Computed values

## Ba3In2N2 (space group Cmcm), (112) surface
r²SCAN+rVV10 results
surface energy: 0.6 J/m2

## ThPt3B (space group P4mm)
r2SCAN meta-GGA results
volume: 17 Å³/atom

## W4TcP5 (space group P-6m2)
r2SCAN meta-GGA results
computed band gap: 0.0 eV

## Rb2SiCl6 (space group Fm-3m)
r²SCAN+rVV10 results
formation energy: -1.9 eV/atom

## MgTl (space group R-3m), (0001) surface
learned potential, on a structure that it relaxed and DFT didn't results
adsorption energy of Cl by a learned potential, on a structure that it relaxed and DFT didn't: -0.54 eV

## CuReO4 (space group Cmcm)
r²SCAN+rVV10 results
density: 6.65 g/cm³
cohesive energy: 5.35 eV/atom
experimental value: CuReO4 (phase not stated): density = 5.7 g/cm³

## TiSiSe (space group P4/nmm)
r²SCAN+rVV10 results
net magnetic moment: 0.0 μB/atom

## AlSb incorporating 28% GaSb and 10^20.7 zinc atoms per cm³, grown at 700 °C with anion share 0.7 under a hydrogen pressure of 10^−1 bar and subsequently heat-treated at 450 °C
Our DFT code (r²SCAN) results
log10 of the holes per cm³: 20.70

## Al6C3N2 (space group R-3m)
HSE06 hybrid DFT results
volume: 11 Å³/atom
experimental value: volume = 11.08 Å³/atom (diffraction)

## Ba3Rh7B6 (space group F222), (113) surface
r2SCAN meta-GGA results
surface energy: 1.1 J/m2

## silicon containing 10^20.62 gallium atoms per cm³ and grown at 900 °C
Our DFT code (r²SCAN) results
log10 of the holes per cm³: 20.62
supersaturation: 0.284 eV

## Hg2CrO5 (space group P21/m)
r²SCAN+U results
computed band gap: 0.5 eV

## Ca26TeS27 (space group I4/mmm)
r2SCAN meta-GGA results
computed band gap: 1.2 eV

## CuAlSiTe4 (space group I-4), (100) surface
band alignment (HSE06, as a correction to r²SCAN+rVV10) results
limiting barrier from rutile TiO2 by HSE06: -2.17 eV
barrier for electrons from rutile TiO2 by HSE06 at the most stable face: 0.24 eV
barrier for holes from rutile TiO2 by HSE06: -2.17 eV

## 4H-SiC, doped with 10^17.6 cm⁻³ Al, grown at 1400 °C with anion share 1 and 10^−1 bar of hydrogen, annealed at 1200 °C
VASP (PBEsol with hybrid band edges) results
remark: hydrogen from H2 or its compound with the anion, whichever gives it the lower chemical potential
log10 of the holes per cm³: 15.63
acceptor level: 0.354 eV
log10 of the compensating charge per cm³: 12.21
supersaturation: -0.886 eV

## Tl4OF2 (space group I-42m)
HSE06 hybrid DFT results
computed least direct gap: 2.22 eV

## Cd2V2O7 (space group Fd-3m)
r²SCAN+rVV10 results
formation energy: -2.1 eV/atom

## Na3LuI6 (space group P-31c)
r²SCAN+rVV10 results
volume: 38 Å³/atom

## WS2 doped to 10^19 cm⁻³ with niobium and grown at 900 °C with the anion chemical potential a fraction 0.7 of the way from the anion-poor to the anion-rich limit
VASP (PBEsol) results
log10 of the holes per cm³: 18.40
supersaturation: -0.957 eV

## GaAlS3 (space group Cmc21), (010) surface
r²SCAN+rVV10 results
semilocal electron affinity: 3.78 eV
semilocal ionisation energy: 6.58 eV

## HfSnO4 (space group Pmmm)
r²SCAN+rVV10 results
hole mass in the heaviest direction: 2.01 mₑ
holes' distance to the next band at their edge: 0.50 eV
electrons' least distance to the next band, among the states near their edge: 1.67 eV
holes' least distance to the next band, among the states near their edge: 0.40 eV

## Ra2Pt2H (space group P-6m2)
r2SCAN meta-GGA results
volume: 29 Å³/atom

## SrHF (space group P42/mmc)
HSE06 hybrid DFT results
computed least direct gap: 4.89 eV

## 2e15 cm⁻³ doped AlGaAs2 of thickness 0.5 µm
VASP (mBJ) results
remark: an upper limit
log10 of the tunnelling current at breakdown: -20 A/cm²

## Cs2ThI6 (space group P-3m1)
HSE06 hybrid DFT results
computed least direct gap: 3.86 eV

## HgInGaS4 (space group I-4)
r²SCAN+rVV10 results
net magnetic moment: 0.0 μB/atom

## Sr2CdAs2 (space group Cmc21)
r2SCAN meta-GGA results
net magnetic moment: 0.0 μB/atom

## LaMgAlS4 (space group Ama2)
r²SCAN+U, scaled to measurement results
energy of Mn²⁺'s emission from r2SCAN+U: 1.80 eV

## CsPb4LaF12 (space group Cmmm)
r2SCAN meta-GGA results
density: 6.76 g/cm³
energy above competing phases: 36 meV/atom
cohesive energy: 4.47 eV/atom

## ZnMo6S8 (space group P1), (100) surface
RPBE results
adsorption energy of H by RPBE: 0.14 eV

## KPd3H (space group Pm-3m)
r²SCAN+rVV10 results
computed band gap: 0.0 eV

## TlPb2O2Br3 (space group C2/m)
r²SCAN+rVV10 results
net magnetic moment: 0.0 μB/atom